Simulation summary

## cubic Ba2RuInO6 (barium ruthenium indium oxide) [Fm-3m, cubic], ε_biax = +1% in the (111) plane
GGA-PBEsol results
remark: not the ground state
magnetization M: 0.30 μ_B/atom

## tetragonal Cd1 Ge1 S4 Tl2 [I-42m, tetragonal]
HSE06 hybrid DFT results
formation energy: -0.50 eV/atom

## monoclinic PbSn5Se6 (lead tin selenide) [C2/m, monoclinic], under +2.4% shear between [001] and [010]
r2SCAN meta-GGA results
remark: without LO-TO splitting
ω_max(Γ): 145 1/cm

## orthorhombic calcium indate [Cmcm, orthorhombic], ε_biax = +1% in the (100) plane
HSE06 hybrid DFT results
V/N: 12.8 Å3/atom

## TaNb2Si6 [C222]
TPSS results
DOS near E_F (about ±0.2 eV): 0.368 states/eV per atom

## tetragonal Eu1 La1 Po2 [P4/mmm, tetragonal]
HSE06 hybrid DFT results
remark: without LO-TO splitting
ω_max(Γ): 121 1/cm

## ZrSeHI [Cm]
HSE06+D3 results
a: 3.664 angstrom
c: 21.35 angstrom
density: 5.985 g/cm³
mean nearest-neighbour distance: 2.457 angstrom
average distance d_avg from Zr to the 3 nearest atoms: 2.119 angstrom

## Fr2LuInI6 [Fm-3m]
r2SCAN+D3(BJ)-ATM results
formation energy: -1.64 eV/atom

## tetragonal Mn2IrGe (manganese iridium germanide) [P4/mmm, tetragonal]
HSE06 hybrid DFT results
magnetization M: 1.95 μ_B/atom

## tetragonal Mg2LaInSi (magnesium lanthanum indium silicide) [I4mm, tetragonal]
GGA-PBEsol results
computed band gap: 0.00 eV

## rhombohedral InAlS3 (indium aluminum sulfide) [R3c, rhombohedral]
HSE06 hybrid DFT results
computed band gap: 2.57 eV

## trigonal Co2AgAl intermetallic [P3m1, trigonal], uniaxial [1-100] strain of +2%
r2SCAN meta-GGA results
average transverse strain: -0.618 %

## trigonal In5AlAs6 (indium aluminum arsenide) [P3m1, trigonal], uniaxial [1-100] strain of -2.25%
PET-MAD-S 1.6+D3(BJ) (machine-learned potential) results
min. optical phonon freq. at Γ (imag. as negative): 28.42 1/cm

## Hf2Ru [P-3m1]
SevenNet-l3i5 (machine-learned potential) results
formation energy: -0.37 eV/atom

## SrAlAuS3 [Cmcm]
HSE06 hybrid DFT results
V/N: 22.0 Å3/atom

## orthorhombic ordered Ge0.5Sn0.5O2 [Cmmm, orthorhombic]
r2SCAN meta-GGA results
remark: without LO-TO splitting
ω_max(Γ): 808 1/cm

## Ac4Se3SBr4 [I-42m]
GGA-PBEsol results
static dielectric constant ε_0: 13.1

## rhombohedral BeHgMg2Se4 (beryllium mercury magnesium selenide) [R3m, rhombohedral]
MN15-L results
electron effective mass m*: 0.18 m0

## Sr3InO [Pm-3m], +1% biaxial strain in the (001) plane
HSE03 results
computed band gap: 0.00 eV

## Sr4TiSnO8 [C2/m]
SevenNet-0 (machine-learned potential) results
V/N: 14.7 Å3/atom

## Mo6RuCo [Pm-3]
r2SCAN+rVV10 results
DOS near E_F (about ±0.2 eV): 1.009 states/eV per atom
spin polarization around the Fermi energy: -0.31 %
largest on-site spin moment: 1.790 μ_B

## orthorhombic AgTlTe (silver thallium telluride) [Pnma, orthorhombic], ε_biax = +1.6% in the (001) plane
r2SCAN+rVV10 results
V/N: 27.9 Å3/atom
lab value: unstrained AgTlTe (Pnma): volume 27.44 Å³/atom (diffraction)

## ε1-copper germanide, under biaxial strain of +1.5% in the (001) plane, other dimensions fixed
r2SCAN meta-GGA results
DOS near E_F (about ±0.2 eV): 0.264 states/eV per atom
strain-induced change in total energy: 5.146 meV per atom
mean in-plane stress (negative in compression): 4.326 GPa

## rhombohedral Sr2Ir3Rh intermetallic [R-3m, rhombohedral]
HSE06 hybrid DFT results
DOS near E_F (about ±0.2 eV): 0.599 states/eV per atom